Simulation summary

- carobbiite (potassium fluoride), (001) surface, t_film = 21.2 Å: HSE calculated smallest direct gap 6.734 eV [observed: bulk KF (rocksalt, Fm-3m): band gap = 10.7 eV]
- HfIr3 (Pm-3m), Y substituting for Hf, 1 in 8: GGA-PBE substitution energy 1.6 eV
- In2NAs (P3m1), (11-20) surface, t_film = 5.8 Å: GGA-PBEsol mean distance to the nearest neighbour 2.241 Å, distance between the film's outermost nuclei 4.849 Å, shortest distance between two atoms 2.075 Å
- Hf5TiCr2N8 (I4/mmm): PET-OMat-S (machine-learned potential) bulk modulus 248 GPa
- Hf2ZrTiO8 (I-42m), scandium incorporated on the zirconium sublattice, on 1 of 4 sublattice sites: GGA-PBE lattice constant a 5.060 Å, lattice constant c 10.50 Å, mean distance from the doped site to its 8 nearest neighbours 2.247 Å, change in volume per atom -0.027 %
- Co4AgPd3 (R-3m): WC (remark: doubtful: it includes the strain energy of another functional's geometry) formation energy 0.2 eV per atom
- ZrSnSiGeO8 (Pmmm): GGA-PBEsol hole mass (harmonic mean over directions) 2.089 m_e, highest zone-centre vibration of the computed cell 865.0 cm⁻¹
- gold (Im-3m), substitutional indium dopant, on 1 of 32 sublattice sites: PET-MAD-S 1.6 (machine-learned potential) substitution energy -0.5 eV
- CaFe2PAs (I4mm): GGA-PBEsol density of states within about 0.2 eV of the Fermi level 0.443 states/eV per atom
- TaWS4, freestanding sheet: r²SCAN lattice constant a 3.268 Å, lattice constant b 5.679 Å, mean distance to the nearest neighbour 2.426 Å, height between the outermost atoms 3.115 Å, mean distance from S to its 3 nearest neighbours 2.439 Å
- germanium diselenide (P-3m1): r2SCAN+rVV10 (remark: doubtful) density of states within about 0.4 eV of the Fermi level 0.222 states/eV per atom
- marcasite iron disulphide, chlorine incorporated on the sulfur sublattice, on 1 of 16 sublattice sites: GGA-PBEsol net spin moment of the cell 0.950 μB, largest spin moment on one atom 0.189 μB
- GaBP2 (R3m): LAK hole mass (harmonic mean over directions) 0.277 m_e
- Al3GaPN3 (P63mc): PET-MAD-S 1.6+D3(BJ) (machine-learned potential) transverse speed of sound in a polycrystal 4.922 km/s, elastic Debye temperature 701.3 K
- NaLaOSe (R3m): RPBE (remark: doubtful) hole mass (harmonic mean over directions) 0.752 m_e
- Na4IrO4 (I4/m), (001) surface, t_film = 7.1 Å: GGA-PBE (remark: doubtful) work function 3.2 eV
- InGa2Sb3 (P3m1), (11-20) surface, 8.8 Å film: GGA-PBEsol surface energy 0.5 J/m²
- LaCu2InO4 (P-1), tin incorporated on the indium sublattice, on 1 of 4 sublattice sites: PW91 (remark: doubtful: it includes the strain energy of another functional's geometry) substitution energy 0.9 eV
- YCuAs2 (P4/nmm), P substituting for As (4-fold site), 1 in 16: DFT-LDA density of states within about 0.4 eV of the Fermi level 0.244 states/eV per atom
- pyrite-type silicon diphosphide (Pa-3), neutral vacancy on the phosphorus sublattice, 24-atom supercell: PBEsol+D3(BJ) density of states within about 0.4 eV of the Fermi level 0.199 states/eV per atom
- wurtzite AlN (P63mc), (10-10) surface, 10.8 Å film: SevenNet-0 (machine-learned potential) surface energy 2.1 J/m²
- Rb2KVF6 (Fm-3m), O substituting for F, 8.33% O: GGA-PBEsol lattice constant a 8.773 Å, mean distance from the doped site to its nearest neighbour 1.644 Å, change in volume per atom -0.431 %
- gallium(III) phosphide, (110) surface, t_film = 17.3 Å: rSCAN ionization potential 5.6 eV [observed: ionisation energy = 6.01 eV ((110) face)]
- NiCu6, (001)-cut slab, parent-cubic {311} orientation, thickness of about 8 Å, with replacement of the outermost copper by ruthenium: optB86b-vdW net magnetic moment 0.2 μB per atom